Calculated properties

MnCo3Fe2Ni2 [No. 115] was studied in hybrid DFT (HSE06) (remark: not the ground state), where its calculated energy band gap equals 0.00 eV.
Fe2NiB2 [No. 127] was studied in DFT (r2SCAN), where its calculated energy band gap equals 0.00 eV.
Within DFT (r2SCAN), K3ScH2F4 [No. 12] is found to have a calculated energy band gap of 4.25 eV.
Within hybrid DFT (HSE06), CuInI4 [No. 12] is found to have a calculated energy band gap of 0.62 eV.
Within r2SCAN+SOC, PdAgZnIn [F-43m] is found to have a calculated energy band gap of 0.00 eV.
La2Co2Ge [No. 166] was studied in PBEsol+DMFT, where its calculated energy band gap equals 0.00 eV.
Within HISS, Sr2PdAuIn4 [No. 38] is found to have a calculated energy band gap of 0.00 eV.
Pb3Sn2CdTe6 [No. 12] (under 1 GPa) was studied in DFT (r2SCAN), where its calculated energy band gap equals 0.15 eV.
In4SbSe3 [No. 139] (+1% (001) biaxial strain) was studied in DFT-LDA, where its calculated energy band gap equals 0.00 eV.
Cd3MnS3Se [P4/mmm] was studied in hybrid DFT (HSE06) (remark: not the ground state; doubtful), where its calculated energy band gap equals 0.30 eV.
KSc2NbO6 [C2/m] was studied in r2SCAN50, where its calculated energy band gap equals 8.32 eV.
Within hybrid DFT (HSE06), Hg2Cd3Se5 [R3m] is found to have a calculated energy band gap of 0.66 eV.
HfNiSi3 [P2/m] (+1.6% biaxial strain in the (100) plane, other dimensions held) was studied in DFT (r2SCAN), where its calculated energy band gap equals 0.00 eV.
Within rev-vdW-DF2, BiSbSe2Te [No. 156] is found to have a calculated energy band gap of 0.46 eV. Experimentally, BiSbSe2Te (alloy, R-3m) has a band gap of 0.26 eV (5 K, onset of infrared transmittance).
Nb2WSi3C6 [No. 156] (uniaxially strained by +2% along [1-100]) was studied in hybrid DFT (HSE06), where its calculated energy band gap equals 0.00 eV.
Within DFT (r2SCAN), GeSi7C2 [Imm2] (+2.25% shear strain between [010] and [001]) is found to have a calculated energy band gap of 0.00 eV.
Pt4AuNi5 [No. 123] (FM state) was studied in hybrid DFT (HSE06), where its calculated energy band gap equals 0.00 eV.
Within HSE06+D3, AlPGeS [No. 156] (lattice parameters set to AlPSiS values) is found to have a calculated energy band gap of 1.70 eV.
Within hybrid DFT (HSE06), Ge7Se6Te [No. 12] (under 1.5 GPa) is found to have a calculated energy band gap of 0.17 eV.
PbBPO5 [No. 152] (-1.2% (10-10) biaxial strain) was studied in B3PW91, where its calculated energy band gap equals 6.40 eV.
Ti2Mn2VNiAl2 [No. 115] was studied in TM, where its calculated energy band gap equals 0.00 eV.
PtAg3 [No. 221] (under 12 GPa) was studied in M11-L, where its calculated energy band gap equals 0.00 eV.
BaAlTe2F [No. 123] (lattice parameters set to BaScTe2F values) was studied in hybrid DFT (HSE06), where its calculated energy band gap equals 0.00 eV.
NbW2S3Te2Se [No. 8] was studied in OFR2, where its calculated energy band gap equals 0.00 eV.
CdMoIr2 [No. 123] was studied in DFT (r2SCAN), where its calculated energy band gap equals 0.00 eV.
Within DFT (PBEsol), BaPt2B2 [I4/mmm] is found to have a calculated energy band gap of 0.00 eV.
NiAgCu6 [No. 25] was studied in DFT (PBEsol), where its calculated energy band gap equals 0.00 eV.
Within DFT-LDA, CaAg6Ge2 [No. 123] (-2% (001) biaxial strain) is found to have a calculated energy band gap of 0.00 eV.
Within GW (G0W0@PBEsol), C7H4BrNS [P21] (at 4.5 GPa) is found to have a calculated energy band gap of 3.62 eV.
Within WC, antiperovskite Ca3SnO (uniaxially strained by +1.5% along [111]) is found to have a calculated energy band gap of 0.00 eV.
C3H9In [No. 86] was studied in HSE06+D3(BJ), where its calculated energy band gap equals 5.14 eV.
Within DFT (PBEsol), TaTiSi2 [No. 166] is found to have a calculated energy band gap of 0.00 eV.